Calculated properties

Task: estimate the GFN1-xTB (tight binding) result for cubic BAs (F-43m) (at 3 GPa).
Answer: V/N 13 A^3/atom
Experimentally, BAs (F-43m) at ambient pressure has a volume of 13.63 Å³/atom (diffraction).

Task: estimate the DFT-r2SCAN result for Y4Te3Se2S2 (C2).
Answer: V/N 29 A^3/atom

Task: estimate the DFT-r2SCAN result for SrCaPt₃Zn (R3m, rhombohedral) (at 5 GPa).
Answer: V/N 18 A^3/atom

Task: estimate the DFT-HSE06 result for GaAl4AsSb4 (R3m) (-1.5% biaxial strain in the (0001) plane).
Answer: V/N 27 A^3/atom

Q: What does r²SCAN+D3(BJ)-ATM give for Cu₂GaTlS₄ (I4̄2m, tetragonal)?
A: The V/N is 20 A^3/atom.

Q: What does DFT (LDA) give for ordered In₀.₈Al₀.₂Sb₀.₆P₀.₄ (Cm, monoclinic)?
A: The V/N is 29 A^3/atom.

Q: What does DFT-PBEsol give for Rb2Ag2ThS4 (C2/m)?
A: The V/N is 25 A^3/atom.

Q: What does HISS give for LiHf₂Ti (P4/mmm, tetragonal)?
A: The V/N is 20 A^3/atom.